1. epsilon-Ni3N, (10-10)-plane biaxial strain: +3%: HSE06 density of states within about 0.2 eV of the Fermi level 0.362 states/eV per atom, energy relative to the unstrained cell 16.04 meV/atom, mean in-plane stress, positive in tension 8.506 GPa
2. HfNb2WC4 (space group R3m, rhombohedral): r²SCAN density of states within about 0.2 eV of the Fermi level 0.309 states/eV per atom, shear modulus (Hill average) 214.6 GPa, Young's modulus (Hill average) 523.7 GPa, elastic constant C11 587.2 GPa, elastic constant C12 156.0 GPa, elastic constant C13 191.3 GPa
3. Ru3Ge (space group P63/mmc, hexagonal): PBEsol+SOC density of states within about 0.2 eV of the Fermi level 1.505 states/eV per atom
4. In3GaNAs3 (space group R3m, rhombohedral), under 4 GPa pressure: LDA density of states within about 0.2 eV of the Fermi level 0.128 states/eV per atom
5. TiNi6Ge (space group P4/mmm, tetragonal): PBEsol density of states within about 0.2 eV of the Fermi level 0.436 states/eV per atom, shear modulus (Hill average) 102.8 GPa, Young's modulus (Hill average) 266.3 GPa, elastic constant C11 313.9 GPa, elastic constant C12 167.4 GPa, elastic constant C13 172.5 GPa
6. Ca2Ni6SnC (space group R-3m, rhombohedral), (0001)-plane biaxial strain: -1.2%: r²SCAN (remark: doubtful: the average over energy may be far from the value at the Fermi level itself, and can even change the other way) density of states within about 0.2 eV of the Fermi level 0.486 states/eV per atom
7. NpAs (space group Fm-3m): LDA density of states within about 0.2 eV of the Fermi level 3.806 states/eV per atom, mean Fermi velocity 0.803 10⁵ m/s, spin polarisation near the Fermi level 90.46 %, largest spin moment on one atom 3.272 μB; vs measured: ordered moment 2.5 μB (NaCl type, for Np)
8. Ni2AuIn (space group P4/mmm, tetragonal), (100)-plane biaxial strain: +0.75%: LAK density of states within about 0.2 eV of the Fermi level 0.304 states/eV per atom, mean Fermi velocity 3.970 10⁵ m/s
9. MoRu5 (space group Cmmm, orthorhombic), under 6 GPa pressure: vdW-DF2 density of states within about 0.2 eV of the Fermi level 1.254 states/eV per atom
10. hcp Cu (space group P63/mmc, hexagonal), (0001)-plane biaxial strain: +4.5%: r²SCAN density of states within about 0.2 eV of the Fermi level 0.302 states/eV per atom, mean Fermi velocity 10.11 10⁵ m/s, energy relative to the unstrained cell 36.51 meV/atom, mean in-plane stress, positive in tension 10.41 GPa
11. ScVIr6 (space group P4/mmm): LDA density of states within about 0.2 eV of the Fermi level 0.782 states/eV per atom
12. Hf2VSi2 (space group P4/mbm, tetragonal): r²SCAN density of states within about 0.2 eV of the Fermi level 0.448 states/eV per atom
13. V6C3B (space group R3): HSE06 density of states within about 0.2 eV of the Fermi level 0.298 states/eV per atom
14. MnFeNi4Ga2 (space group P4/mmm), +2% uniaxial strain along [001]: HSE06 (remark: doubtful: it relaxed to a cell whose proportions differ from the given one's by over 8%) density of states within about 0.2 eV of the Fermi level 0.212 states/eV per atom, spin polarisation near the Fermi level 11.61 %, largest spin moment on one atom 4.103 μB, energy relative to the unstrained cell 1.620 meV/atom, uniaxial stress, positive in tension 1.886 GPa
15. TaFeGa5 (space group P4/mmm, tetragonal), biaxially strained by -2.25% in the (001) plane, cell otherwise fixed: PBEsol (remark: doubtful: the k-mesh, or the interpolation on it, may be too coarse) density of states within about 0.2 eV of the Fermi level 0.462 states/eV per atom
16. TiNb9 (space group P4/mmm, tetragonal): PBEsol density of states within about 0.2 eV of the Fermi level 1.611 states/eV per atom
17. YCoIn5 (space group P4/mmm), +2.4% uniaxial strain along [001], other dimensions held: r²SCAN density of states within about 0.2 eV of the Fermi level 0.352 states/eV per atom, energy relative to the unstrained cell 5.051 meV/atom, uniaxial stress, positive in tension 2.936 GPa
18. BaCuTeO6 (space group P312, trigonal): LDA+U density of states within about 0.2 eV of the Fermi level 0.564 states/eV per atom
19. MoSnPtTe6 (space group Cm, monoclinic): PBEsol density of states within about 0.2 eV of the Fermi level 0.620 states/eV per atom
20. La4RuAg2 (space group C2/m, monoclinic), under 6 GPa pressure: HSEsol+SOC density of states within about 0.2 eV of the Fermi level 0.540 states/eV per atom
21. Ni2MnGa (space group I4/mmm, tetragonal): TPSS density of states within about 0.2 eV of the Fermi level 0.420 states/eV per atom, mean Fermi velocity 4.972 10⁵ m/s, spin polarisation near the Fermi level 8.81 %, largest spin moment on one atom 3.267 μB; vs measured: Ni2MnGa (Fm-3m): ordered moment 3.05 μB (for Mn, 220 K, powder neutron diffraction)
22. anti-CdI2-type Ti2O, under +2.25% shear between [0001] and [1-100]: revTPSS density of states within about 0.2 eV of the Fermi level 0.351 states/eV per atom, mean Fermi velocity 3.972 10⁵ m/s
23. Ru7Ir (space group P-6m2): LDA density of states within about 0.2 eV of the Fermi level 0.777 states/eV per atom
24. CaNiPH (space group P63mc, hexagonal): r²SCAN density of states within about 0.2 eV of the Fermi level 0.776 states/eV per atom
25. Ta3Zn (space group Pm-3n): PBEsol (remark: doubtful) density of states within about 0.2 eV of the Fermi level 1.282 states/eV per atom
26. Cu2GeTe3 (space group Imm2), +1% uniaxial strain along [001]: revTPSS density of states within about 0.2 eV of the Fermi level 0.168 states/eV per atom
27. MnRh (space group Pm-3m, cubic): WC density of states within about 0.2 eV of the Fermi level 0.748 states/eV per atom, mean Fermi velocity 4.072 10⁵ m/s, spin polarisation near the Fermi level 75.63 %, largest spin moment on one atom 3.301 μB; vs measured: MnRh (tetragonal CuAu (L1_0) type, P4/mmm): ordered moment 2.3 μB (for Mn, 77 K, neutron diffraction)
28. Pt2Pd3Si4 (space group P3m1, trigonal), under 10 GPa pressure: LDA density of states within about 0.2 eV of the Fermi level 0.348 states/eV per atom
29. YbMn2Ge2 (space group I4/mmm, tetragonal), biaxially strained by +1.6% in the (001) plane, cell otherwise fixed: LDA+SOC (remark: not the ground state; 4f moments left out) density of states within about 0.2 eV of the Fermi level 0.810 states/eV per atom, largest spin moment on one atom 2.420 μB, largest orbital moment on one atom, in size 0.022 μB; vs measured: unstrained YbMn2Ge2 (I4/mmm): ordered moment 3.03 μB (powder, for Mn, 10 K, neutron diffraction)
30. TaWIrPt5 (space group Amm2, orthorhombic): PBEsol density of states within about 0.2 eV of the Fermi level 0.642 states/eV per atom, shear modulus (Hill average) 114.7 GPa, Young's modulus (Hill average) 306.6 GPa, Poisson's ratio (Hill average) 0.336, longitudinal speed of sound in a polycrystal 4.695 km/s, transverse speed of sound in a polycrystal 2.334 km/s
31. V4IrNi3 (space group R-3m, rhombohedral): r²SCAN (remark: doubtful) density of states within about 0.2 eV of the Fermi level 0.836 states/eV per atom, spin polarisation near the Fermi level -22.36 %, largest spin moment on one atom 1.401 μB
32. V2Pt3Zn (space group P4/mmm, tetragonal), (110)-plane biaxial strain: +0.8%: WC density of states within about 0.2 eV of the Fermi level 0.609 states/eV per atom